{"compound": "Ag₂SiTe₃", "space_group": "Cm, monoclinic", "system": "Au_Ag center, 1 of 12 replaced", "method": "OFR2", "remark": "doubtful: it includes the strain energy of another functional's geometry", "substitution energy [eV]": 0.2}
{"compound": "Ce2SO3", "space_group": "Pn-3m", "method": "DFT-r2SCAN", "remark": "doubtful", "mean electron mass [m_e]": 3.29}
{"compound": "Zr₃RuFe₂", "space_group": "P4/mmm, tetragonal", "system": "V_Ru⁰ center, 24 atoms per supercell", "method": "DFT-HSE06", "density of states within about 0.4 eV of the Fermi level [states/eV per atom]": 0.505, "spin polarisation near the Fermi level [%]": -3.27, "net spin moment of the cell [μB]": 9.418, "largest spin moment on one atom [μB]": 2.434}
{"compound": "AgF", "space_group": "P63/mmc", "system": "(10-10) surface, 13.2 Å film", "method": "DFT-r2SCAN", "work function [eV]": 5.3}
{"compound": "Hf4Se7S", "space_group": "Pm", "method": "HSE06+D3(BJ)", "volume [Å³/atom]": 24}
{"compound": "Fe₅Si", "space_group": "P3̄m1, trigonal", "method": "PBEsol+SOC", "net moment [μB/atom]": 1.6}
{"compound": "trigonal Na3InCl6", "space_group": "P-31c", "system": "Te substituting for Cl, 1 in 24", "method": "r2SCAN+rVV10", "net spin moment of the cell [μB]": 1, "largest spin moment on one atom [μB]": 0.562}
{"compound": "RbLiSe", "space_group": "P4/nmm, tetragonal", "method": "vdW-DF-C09", "remark": "doubtful: it includes the strain energy of another functional's geometry", "energy of formation [eV/atom]": -1.4}
{"compound": "Mg₃Ag₂Ga₉", "space_group": "C2/m, monoclinic", "method": "DFT-PBEsol", "remark": "without LO-TO splitting", "top optical phonon [cm-1]": 224}
{"compound": "CsInBr₃", "space_group": "R3̄, rhombohedral", "method": "MACE-MPA-0 (machine-learned potential)", "bulk modulus [GPa]": 14}
{"compound": "Ruddlesden-Popper Sr2TiO4", "space_group": "I4/mmm", "method": "SevenNet-l3i5 (machine-learned potential)", "energy of formation [eV/atom]": -3.1, "observed": "formation enthalpy -2288 kJ/mol, or -3.387 eV/atom (298 K, Kubaschewski's thermochemical tables)"}
{"compound": "KCaBiI₆ (112̄0) surface", "space_group": "P312, trigonal", "system": "11.8 Å thick film", "method": "DFT-PBEsol", "surface energy [J/m2]": 0.2}
{"compound": "TiS", "space_group": "P-6m2", "system": "Re substituting for Ti, 1 in 18", "method": "SCAN+rVV10", "density of states within about 0.4 eV of the Fermi level [states/eV per atom]": 0.374}
{"compound": "Zr₁₀IrSb₅", "space_group": "C2, monoclinic", "system": "V_Sb⁰ center (next to 2 Ir and 8 Zr), 32 atoms per supercell", "method": "r2SCAN+SOC", "density of states within about 0.4 eV of the Fermi level [states/eV per atom]": 0.809}
{"compound": "TaMoCo₄", "space_group": "C2/m, monoclinic", "system": "Mo_Co⁰ center (site 1 of 3), 36-atom supercell, elemental reference states", "method": "PET-OMat-S (machine-learned potential)", "defect formation energy [eV]": 0.6}
{"compound": "corundum-type gallia (0001) surface", "system": "9.0 Å thick film", "method": "DFT-r2SCAN", "mean distance to the nearest neighbour [Å]": 1.878, "distance between the film's outermost nuclei [Å]": 6.952, "shortest distance between two atoms [Å]": 1.779}